crystal	space group	system	functional	remark	result	measured
Ba$_5$Cr$_5$O$_{14}$	P$\bar{3}$m1	-	PBEsol0	not the ground state	theoretical E$_{gap}$ (HOMO-LUMO) 2.530 eV; largest on-site spin moment 2.502 μB	ordered moment = 1.4 μB (5-layer polytype, for Cr, 5 K, neutron powder diffraction)
Al$_6$Hf$_3$Sc$_2$Zr	Imm2	-	r2SCAN	-	DOS within ~0.4 eV of E$_F$ 0.702 states/eV per atom; ΔH$_{mix}$ relative to ScZr$_2$Al$_3$ (Imma) and ScHf$_2$Al$_3$ (Imma) 2.942 meV atom⁻¹	-
AuBa$_2$N	R$\bar{3}$m	(11$\bar{2}$0) facet, t$_{film}$ = 14.0 Å	r2SCAN	-	VBM depth below vacuum 2.58 eV	-
MoNiPtV	Pmmm	-	PBEsol	-	DOS within ~0.4 eV of E$_F$ 0.861 states/eV per atom	-
Bi$_2$IInS$_4$	C2/m	(010) facet, t$_{film}$ = 5.9 Å	MACE-MPA-0 (machine-learned potential)	-	surface energy σ 0.43 J m⁻²	-
Sc4P3Te	P63/mmc	-	HSE06	-	DOS within ~0.4 eV of E$_F$ 0.208 states/eV per atom	-
Mo$_2$Se$_6$V	Cm	neutral vanadium self-interstitial, 27-atom host supercell	rVV10	-	DOS within ~0.4 eV of E$_F$ 0.168 states/eV per atom; electron spin polarization in an energy window around E$_F$ 38.11 %; total spin magnetic moment of the cell 2.029 μB; largest on-site spin moment 1.864 μB	-
Hg$_7$Se$_2$Te$_5$	P1	-	BEEF-vdW	-	theoretical E$_{gap}$ (HOMO-LUMO) 0.000 eV	-